Computed values

Within r²SCAN, CoBe3 in I4/mmm is found to have a shear modulus of 90.4 GPa and a Young's modulus of 227 GPa.
Within r²SCAN, orthorhombic Li2BaO2 in #62 is found to have a shear modulus of 32 GPa and a Young's modulus of 85 GPa.
hexagonal ordered Zr0.5Ti0.5Se in #187 was studied in r²SCAN, where its shear modulus equals 80 GPa and its Young's modulus equals 197 GPa.
Within r²SCAN, rhombohedral Hf3Tl in #160 is found to have a shear modulus of 37 GPa and a Young's modulus of 99 GPa.
Ba2Ge in Pnma was studied in r²SCAN+rVV10, where its shear modulus equals 13 GPa and its Young's modulus equals 33 GPa.
Within r²SCAN+rVV10, monoclinic WOCl2 in #12 is found to have a shear modulus of 41 GPa and a Young's modulus of 99 GPa.
In the lab, YTaO4 (P2/c) shows a Young's modulus of 182 GPa (film, nanoindentation). Within r²SCAN, M'-YTaO4 in P2/c (no spin) is found to have a shear modulus of 76 GPa and a Young's modulus of 197 GPa.
Within r²SCAN, orthorhombic BaNiGe in #62 is found to have a shear modulus of 22 GPa and a Young's modulus of 57 GPa.
As measured, YVO4 (I41/amd) has a Young's modulus of 133 GPa. YVO4 in I41/amd was studied in r²SCAN, where its shear modulus equals 53 GPa and its Young's modulus equals 141 GPa.
Within r²SCAN, cubic Lu3InC in #221 is found to have a shear modulus of 81 GPa and a Young's modulus of 190 GPa.
Within PBE, orthorhombic GdSn3N5 in #63 is found to have a shear modulus of 90 GPa and a Young's modulus of 227 GPa.
Within r²SCAN, triclinic LiB2F7 in #2 is found to have a shear modulus of 13 GPa and a Young's modulus of 29 GPa.
Within r²SCAN, hexagonal ThPdAl in #189 is found to have a shear modulus of 41.4 GPa and a Young's modulus of 110 GPa.
orthorhombic Tl2PdSe2 in #55 was studied in r²SCAN, where its shear modulus equals 10 GPa and its Young's modulus equals 26 GPa.
Within r²SCAN+rVV10, TlAlF4 in P4/mmm is found to have a shear modulus of 35 GPa and a Young's modulus of 90.7 GPa.
tetragonal Ti2Cu2In in #139 was studied in r²SCAN, where its shear modulus equals 63.5 GPa and its Young's modulus equals 162 GPa.
Within PBE, orthorhombic VIr2 in #71 is found to have a shear modulus of 149.2 GPa and a Young's modulus of 384 GPa.
orthorhombic CaAgBi in #62 was studied in r²SCAN+rVV10, where its shear modulus equals 25 GPa and its Young's modulus equals 64.7 GPa.
Within r²SCAN, NbNiPt in P42nm (no spin) is found to have a shear modulus of 61 GPa and a Young's modulus of 167 GPa.
Within r²SCAN, Pt4B3 in R3m is found to have a shear modulus of 55 GPa and a Young's modulus of 153 GPa.
Within PBE, cubic Nb2ReRu in #225 is found to have a shear modulus of 96.1 GPa and a Young's modulus of 256 GPa.
Within r²SCAN+rVV10, RhSbSe in P213 is found to have a shear modulus of 77 GPa and a Young's modulus of 193 GPa.
tetragonal Tl2HgSnS4 in #121 was studied in r²SCAN+rVV10, where its shear modulus equals 14 GPa and its Young's modulus equals 37 GPa.
hexagonal Hf3Ni2Rh3B in #189 was studied in r²SCAN, where its shear modulus equals 106.1 GPa and its Young's modulus equals 273 GPa.